tetragonal Ag₄NpO₅ (space group I4/m, tetragonal) / PBEsol+SOC / electronic DOS in a window of about ±0.2 eV centered on the Fermi energy 0.350 states/eV per atom
Th3P4-type hafnium(IV) nitride, +2.4% strain along the [111] axis, no transverse cell relaxation / DFT-HSE06 / average nearest-neighbor distance ⟨dNN⟩ 2.190 Å / shortest Hf–X distance (X in the first shell) 2.189 Å / largest Hf–ligand distance in the first coordination shell 2.540 Å
HfWCSi (space group R3m) / DFT-r2SCAN / average volume per atom 14 Å^3/atom
orthorhombic CaMgTi₄O₁₀ (space group Amm2, orthorhombic) / DFT-r2SCAN / average volume per atom 14 Å^3/atom
MnZr3O (space group Cmcm) / DFT-r2SCAN / ΔHf -1.2 eV per atom
Co7CuN2 (space group P4/mmm) / LAK / net magnetization 1.2 Bohr magnetons per atom
cubic Mg₆GeO₈ (space group Fm3̄m, cubic), biaxial ε∥ = -1.6%, (001) plane / DFT-r2SCAN / effective mass of electrons 0.38 m0
rhombohedral CaS₂C₂O₆F₆ (space group R3̄, rhombohedral) / PBEsol+D3(BJ) / effective mass of electrons 1.04 m0
orthorhombic Sc₄Te₃Se (space group Cmmm, orthorhombic), +1.2% axial strain in the [100] direction / DFT-r2SCAN / calculated bandgap 0.0 eV
rhombohedral TaS₂ (tantalum disulfide) (space group R3̄m, rhombohedral) / HSE06+D3(BJ) / ΔHf -1.2 eV per atom; vs measured: TaS2 (phase not stated): formation enthalpy = -354 kJ/mol (298.15 K)
trigonal KMnVF₆ (space group P312, trigonal) / DFT-HSE06 / lattice parameter a 5.498 Å / lattice parameter c 5.626 Å / density 2.920 g/cm³ / average nearest-neighbor distance ⟨dNN⟩ 2.053 Å / shortest F–X distance (X in the first shell) 1.951 Å / largest F–ligand distance in the first coordination shell 2.135 Å
cubic CaAlCl₆ (space group Fm3̄m, cubic) / DFT (LDA) / ΔHf -1.8 eV per atom
Fe6BSi2 (space group P-62m), +3% biaxial strain in the (0001) plane, other dimensions held / DFT-r2SCAN / net magnetization 1.5 Bohr magnetons per atom
trigonal Pb₃SnZn₂Te₆ (space group P3m1, trigonal) / PET-OMat-S (machine-learned potential) / lowest Γ-point phonon frequency excluding acoustic modes (imaginary reported as negative) -25.04 cm⁻¹
orthorhombic WMoO₆ (space group Cmmm, orthorhombic) / DFT-r2SCAN / effective mass of electrons 0.25 m0
monoclinic Al₄Te₃Se₃ (space group Cm, monoclinic) / TASK / calculated bandgap 3.6 eV
hexagonal Ti (titanium) (space group P6/mmm, hexagonal), +1% axial strain in the [0001] direction / DFT-HSE06 / average volume per atom 17 Å^3/atom; vs measured: unstrained Ti (P63/mmc): volume = 17.64 Å³/atom (diffraction)
orthorhombic K₂TlPO₄ (space group Imm2, orthorhombic), biaxial ε∥ = -1.5%, (001) plane / DD-RSH-CAM / calculated bandgap 6.6 eV
trigonal K₂PuCl₆ (space group P3̄m1, trigonal) / HLE17 (remark: doubtful) / effective mass of electrons 2.39 m0
monoclinic LuScC₃N₆ (space group Cm, monoclinic) / DFT-HSE06 / calculated lowest direct band-gap energy E_dir 3.512 eV / median optical transition energy 7.957 eV
tetragonal RbAgC₂ (space group P4₂/mmc, tetragonal) / TASK (remark: doubtful) / harmonic mean of the directional hole effective masses 1.019 m0
Sn4Se3S (space group C2) / SCAN+rVV10 / average volume per atom 27 Å^3/atom
triclinic Y₄Al₃GaO₁₂ (space group P1̄, triclinic) / DFT-HSE06 / calculated bandgap 7.4 eV
Pb5SSe3Te (space group I4mm) / DFT-r2SCAN / effective mass of electrons 0.41 m0
Ni5Cu (space group P-6m2) / HISS / electronic DOS in a window of about ±0.2 eV centered on the Fermi energy 0.205 states/eV per atom / near-EF spin polarization 0.36 % / largest on-site spin moment 1.060 μB
tetragonal NiO (nickel oxide) (space group I4/m, tetragonal), lattice fixed to that of ZnO / DFT-PBEsol / net magnetization 1.0 Bohr magnetons per atom
trigonal Fe₃CoPdMn (space group P3m1, trigonal) / MACE-MPA-0 (machine-learned potential) / average volume per atom 13 Å^3/atom
Ti2MnFePd2Al2 (space group P-4m2) / DFT (LDA) / electronic DOS in a window of about ±0.2 eV centered on the Fermi energy 0.594 states/eV per atom / near-EF spin polarization 5.12 % / largest on-site spin moment 0.292 μB
monoclinic PtAu₃Pd₃Al (space group C2/c, monoclinic) / DFT-HSE06 / electronic DOS in a window of about ±0.4 eV centered on the Fermi energy 0.275 states/eV per atom
Sc4Bi3Se (space group Cmmm) / DFT-r2SCAN / average volume per atom 26 Å^3/atom
NiAs-type magnesium telluride, +2% strain along the [112̄0] axis, no transverse cell relaxation / DFT-PBEsol / harmonic mean of the directional hole effective masses 0.280 m0 / elastic strain energy 2.476 meV per atom / σ (uniaxial, tension positive) 1.526 GPa
monoclinic PtAgRu₆ (space group P2/m, monoclinic) / MACE-MPA-0 (machine-learned potential) (remark: without LO-TO splitting) / ω_max(Γ) 217 cm⁻¹